Within GGA-PBEsol, trigonal BaCd2O3 in P-3m1 is found to have an atomic volume of 15.2 Å³/atom.
Hf2IrCu in Fm-3m was studied in GGA-PBEsol, where its atomic volume equals 16.8 Å³/atom.
Within DFT-LDA, HfTaSi in P4/nmm is found to have an atomic volume of 17.0 Å³/atom.
monoclinic ordered Ge0.5Sn0.5S0.75Se0.25 in Cm was studied in HSE (remark: doubtful: it relaxed to a cell whose proportions differ from the given one's by over 8%), where its atomic volume equals 24.0 Å³/atom.
Within r²SCAN, triclinic Ga3Sb3Te4Se2 in P-1 is found to have an atomic volume of 28.0 Å³/atom.
Within DFT-LDA, triclinic Ge3Se4O2 in P1 ((010) in-plane biaxial strain of -1.2%) is found to have an atomic volume of 21.6 Å³/atom.
PbGeSTe in Cm was studied in GGA-PBEsol, where its atomic volume equals 25.9 Å³/atom.
Within vdW-DF3-opt1, monoclinic Rb2TeBr3Cl3 in Cm is found to have an atomic volume of 31.1 Å³/atom.
Within r2SCAN+SOC, Nb2Si in P-62m is found to have an atomic volume of 16.5 Å³/atom.
LuPO4 in P4/nbm was studied in PET-OMAD-S (machine-learned potential), where its atomic volume equals 10.6 Å³/atom. As measured, LuPO4 (I41/amd) has a volume of 11.44 Å³/atom (298 K, diffraction).
trigonal CdZn5S4Te2 in P3m1 was studied in r²SCAN, where its atomic volume equals 23.3 Å³/atom.
Within r²SCAN, monoclinic In2AlGaN3Sb in Pm is found to have an atomic volume of 16.9 Å³/atom.
Within optB88-vdW, wurtzite boron phosphide is found to have an atomic volume of 11.8 Å³/atom. As measured, BP (F-43m) has a volume of 11.77 Å³/atom (diffraction).
tetragonal LuSb2O4Cl in P4/mmm ((100) in-plane biaxial strain of +0.8%) was studied in MACE-MPA-0 (machine-learned potential), where its atomic volume equals 15.4 Å³/atom.
Hf3TiGe2 in Fmm2 was studied in HSE, where its atomic volume equals 18.6 Å³/atom.
tetragonal beryllium hydride in I-42d (-3.6% [100] uniaxial strain) was studied in optB86b-vdW, where its atomic volume equals 7.7 Å³/atom. When unstrained BeH2 (Ibam) is measured, the volume is 8.09 Å³/atom (diffraction).
tetragonal Pt4Pb in I4/m was studied in GGA-PBEsol, where its atomic volume equals 16.5 Å³/atom.
Within LAK, trigonal LaTiNi2Ge2 in P-3m1 is found to have an atomic volume of 18.0 Å³/atom.
orthorhombic Nb3Mn in Cmmm was studied in GGA-PBEsol, where its atomic volume equals 15.8 Å³/atom.
PtCuAgZn in P4mm was studied in r²SCAN, where its atomic volume equals 14.3 Å³/atom.
Within GGA-PBEsol, Ru4Al3Ge in P4/mmm is found to have an atomic volume of 13.2 Å³/atom.
Within HSE, tetragonal ordered RuRh2In2.5Ga0.5 in I4mm (+1% [110] uniaxial strain) is found to have an atomic volume of 15.9 Å³/atom.
monoclinic KC2N2I in C2/m was studied in DFT-LDA, where its atomic volume equals 21.8 Å³/atom.
Within GGA-PBEsol, orthorhombic RuAl2 in Cmcm is found to have an atomic volume of 13.7 Å³/atom.